First-principles data

| Formula | Space group | System | Functional | Remark | Result | measured |
|---|---|---|---|---|---|---|
| GeSi3C3Sn | P3m1 | neutral carbon monovacancy (next to 1 Si), 32-atom cell | GFN1-xTB (tight binding) | - | density of states within about 0.4 eV of the Fermi energy 0.245 states/eV per atom | - |
| SnSiGe2 | Pmn2_1 | indium substituting for tin, 1 in 8 | r²SCAN | - | density of states within about 0.4 eV of the Fermi energy 0.092 states/eV per atom | - |
| SnLa3 | Pm-3m | - | PW91 | - | density of states within about 0.4 eV of the Fermi energy 1.233 states/eV per atom | - |
| Pt2ZrSe6 | P-3m1 | phosphorus substituting for selenium (site 2 of 3), 1 in 24 | GFN1-xTB (tight binding) | - | density of states within about 0.4 eV of the Fermi energy 0.570 states/eV per atom | - |
| B2NAs | C2/m | - | PBEsol+D3(BJ) | - | density of states within about 0.4 eV of the Fermi energy 0.142 states/eV per atom | - |
| RuNiSi4 | C2/m | - | DFT-LDA | - | density of states within about 0.4 eV of the Fermi energy 0.277 states/eV per atom | - |
| NbTaTiC3 | P3m1 | neutral niobium-on-titanium antisite defect, 24-atom cell | revPBE | - | density of states within about 0.4 eV of the Fermi energy 0.340 states/eV per atom | - |
| TaZrHfS6 | - | neutral sulfur monovacancy (next to 1 Hf and 2 Zr) in a sheet, 27-atom cell | GGA-PBEsol | doubtful | density of states within about 0.4 eV of the Fermi energy 0.379 states/eV per atom | - |
| copper indium selenide | R3m | - | PBE+D3 | - | density of states within about 0.4 eV of the Fermi energy 0.183 states/eV per atom | - |
| WNbSe4 | P-6m2 | - | rVV10 | - | density of states within about 0.4 eV of the Fermi energy 0.414 states/eV per atom | - |
| Ge3Si2C | Cm | neutral carbon monovacancy (next to 1 Ge and 3 Si), 36-atom cell | LAK | - | density of states within about 0.4 eV of the Fermi energy 0.089 states/eV per atom | - |
| L10 CoPt | P4/mmm | - | GGA-PBEsol | - | density of states within about 0.4 eV of the Fermi energy 1.184 states/eV per atom; spin polarization around the Fermi energy -54.09 %; largest on-site spin moment 1.843 μB; free-carrier plasma energy averaged over all directions 7.058 eV; ab-plane unscreened plasma frequency 7.275 eV; Drude plasma energy ħω_p along the c axis 6.600 eV | ordered moment = 1.7 μB (for Co, on a powder) |
| rutile-type iridium(IV) oxide | - | neutral oxygen monovacancy, 24-atom cell | BLYP | - | density of states within about 0.4 eV of the Fermi energy 0.500 states/eV per atom | - |
| TiWO4 | Pmma | - | GGA-PBEsol | - | density of states within about 0.4 eV of the Fermi energy 0.346 states/eV per atom | - |
| TiTa3C4 | Pm-3m | boron substituting for carbon (next to 6 Ta), 1 in 16 | r²SCAN | - | density of states within about 0.4 eV of the Fermi energy 0.287 states/eV per atom | - |
| AlTaZrC | P-3m1 | lead substituting for aluminum, 12.5% Pb | GGA-PBE | - | density of states within about 0.4 eV of the Fermi energy 0.361 states/eV per atom | - |